When CaCdAsI (Pmm2) is calculated with GGA-PBEsol (remark: doubtful), the hole conductivity effective mass (directional harmonic mean) is 1.819 m0. When a 2D form of OS₂Sb₂ (+1.2% uniaxial strain in its plane, at right angles to a shortest lattice vector) is calculated with PBEsol+D3, the ionization potential (IP) is 5.28 eV. When unstrained CdSe (P63mc) is measured, the band gap is 1.7 eV (300 K). We ran HSE06@PBE on wurtzite CdSe (+1.5% uniaxial strain along [0001]) and found that its calculated band gap is 1.40 eV. We ran rVV10 on BN₂Sc (P6̄m2) and found that its ρ_calc is 2.360 g cm⁻³, its average nearest-neighbor distance ⟨d_NN⟩ is 1.842 angstrom, its unit-cell edge length a is 3.190 angstrom, its cell parameter along the c axis is 6.690 angstrom and its average nearest-neighbor distance at the 3-coordinate Sc site is 1.842 angstrom. We ran GGA-PBE on Ge₂Ni₃PtSi₂ (Pm) (-1.5% uniaxial strain along [001]) and found that its mean atomic volume is 13.7 A^3/atom. In the lab, LaS (Fm-3m) shows a formation enthalpy of -109 kcal/mol (298 K). We ran MACE-MPA-0 (machine-learned potential) on rock-salt LaS (Fm-3m) and found that its formation enthalpy is -2.18 eV atom⁻¹. When W (Im-3m) is measured, the volume is 15.85 Å³/atom (298 K, diffraction). When fcc W is calculated with AM05, the mean atomic volume is 15.9 A^3/atom. We ran GGA-PBEsol on Al₂HfO₆Sr (P4/mmm) (remark: doubtful: it includes the strain energy of another functional's geometry) and found that its formation enthalpy is -2.98 eV atom⁻¹. When HfO₆Sr₂Zr (P4/mmm) is calculated with HSE06@PBE, the calculated minimum direct energy gap is 5.377 eV. We ran MACE-MPA-0 (machine-learned potential) on Cd₃O₅Si (P4/nmm) and found that its formation enthalpy is -1.81 eV atom⁻¹. We ran GGA-PBEsol on NTa (P6₃/mmc) (on the lattice of ZrN) and found that its average nearest-neighbor distance ⟨d_NN⟩ is 2.273 angstrom and its average nearest-neighbor distance at the 6-coordinate Ta site is 2.273 angstrom. When N₂NbZr (P6̄m2) (+4.5% uniaxial strain along [11-20], other dimensions held) is calculated with GGA-PBE, the calculated band gap is 0.00 eV. When BiClCuSb (P3m1) is calculated with GLLB-SC (remark: doubtful), the hole conductivity effective mass (directional harmonic mean) is 0.196 m0. When CoLu₂O₁₂Si₄ (C2/m) is calculated with PBE+U, the mean atomic volume is 12.3 A^3/atom. We ran GGA-PBEsol on Al₃As₂GaP₂ (Pmm2) and found that its formation enthalpy is -0.46 eV atom⁻¹. When Y3AlO6 (R3) is calculated with GGA-PBEsol (remark: doubtful), the cell parameter along the c axis is 14.18 angstrom.